* SnZrS4, sheet: WC electron affinity (EA) 6.34 eV
* CaO (calcium oxide), sheet: PBE vertical distance between the top and bottom atoms 2.400 Å, lattice constant a 3.330 Å, mean bond length between the Ca site and its 5 nearest neighbours 2.357 Å
* SiO2 (P6422), -1.6% biaxial strain in the (0001) plane: HSE06+D3(BJ) computed band-gap energy 7.50 eV; vs measured: unstrained SiO2 (phase not stated): band gap = 9.0 eV (300 K)
* CuCoV6 (#187): WC net magnetic moment μ 0.12 μ_B/atom
* B6N5P (#8), -4.5% biaxial strain in the (001) plane, other dimensions held: rev-vdW-DF2 (remark: doubtful) strain-induced change in total energy 61.48 meV/atom
* ordered Ge0.5Si0.5C (#156): PBEsol average volume per atom 11.1 Å^3/atom
* bilayer manganite Mn2NdSr2O7: PBE+U lattice constant a 3.901 Å, unit-cell edge length c 20.13 Å
* SnKP (#186), on the lattice of KSnAs: GW (G0W0 from PBE) computed band-gap energy 0.70 eV
* ordered Cd0.5Hg0.5S0.5Se0.5 (#156), +1% biaxial strain in the (0001) plane: MACE-MPA-0 (machine-learned potential) average volume per atom 29.0 Å^3/atom
* ordered Cd0.5Zn0.5S0.75Se0.25 (#160), +1.5% uniaxial strain along [0001]: r2SCAN+D3(BJ) directionally averaged hole effective mass (harmonic mean) 0.425 m_0
* ordered Mg0.25Zn0.75O (#156): PET-OMat-S (machine-learned potential) (remark: without LO-TO splitting) maximum zone-center phonon frequency (no LO-TO splitting) 574 cm-1
* LaB6 (lanthanum hexaboride) (#221): r2SCAN average volume per atom 10.2 Å^3/atom; vs measured: volume = 10.26 Å³/atom (diffraction)